First-principles data

* wurtzite GaAs in P63mc, +1.2% uniaxial strain along [0001]: PBEsol lattice constant a 3.982 Å, lattice constant c 6.654 Å, density 5.257 g/cm³, mean distance to the nearest neighbour 2.451 Å, shortest distance from As to its first shell of neighbours 2.451 Å, longest distance from As to its first shell of neighbours 2.477 Å; vs lab value: unstrained GaAs (P63mc): a = 3.989, c = 6.564 Å (powder); unstrained GaAs (zincblende, F-43m): density = 5.36 g/cm³
* Na1 Sb2 Se4 Tl1 in C2/m, under uniaxial strain of -1% in the [001] direction: PBEsol lattice constant a 14.53 Å, lattice constant b 4.137 Å, lattice constant c 7.136 Å, density 6.174 g/cm³, mean distance to the nearest neighbour 2.865 Å, shortest distance from Na to its first shell of neighbours 3.020 Å
* Ni1 Ru1 Si4 in R3̄m, at 6 gigapascals: PBEsol lattice constant a 3.813 Å, lattice constant c 19.22 Å, density 5.601 g/cm³, mean distance to the nearest neighbour 2.323 Å, shortest distance from Ru to its first shell of neighbours 2.381 Å, longest distance from Ru to its first shell of neighbours 2.424 Å
* Ba2 O6 Pb1 Ti1 in P4mm: PBE lattice constant a 5.851 Å, lattice constant c 4.359 Å, density 6.964 g/cm³, mean distance to the nearest neighbour 2.153 Å